[AFQMC] tetragonal Sr2SF2 [I4/mmm, No. 139]: cohesive energy = 5.056 eV atom⁻¹
[DFT (r2SCAN)] cubic TiTaCr4 [F-43m, No. 216]: formation energy = 0.05 eV atom⁻¹
[TM] Mo2RuNi [Pmmm]: formation energy = 0.04 eV atom⁻¹
[DFT (LDA)] half-Heusler MgCuSb (remark: doubtful): average vF = 7.031 10⁵ m/s
[hybrid DFT (HSE06)] Fe2CoGe [P4/mmm] (remark: doubtful): GH = 80.29 GPa, Hill-averaged Young's modulus = 203.0 GPa, elastic constant C11 = 207.9 GPa, elastic constant C12 = 113.0 GPa, elastic constant C13 = 105.0 GPa, elastic constant C33 = 231.6 GPa
[DFT (LDA)] AlB2-type MgB2 [P6/mmm], -3% uniaxial strain along [11-20]: volume per atom = 9.1 Å³ per atom [observed: unstrained MgB2 (P6/mmm): volume = 9.68 Å³/atom (diffraction)]
[DFT (PBEsol)] orthorhombic LaCoNiAs2 [F222, No. 22]: net spin moment = 0.13 μB per atom
[SG4] half-Heusler ZrNiGe [F-43m, No. 216], +3% equibiaxial strain in (001): computed smallest direct gap = 0.862 eV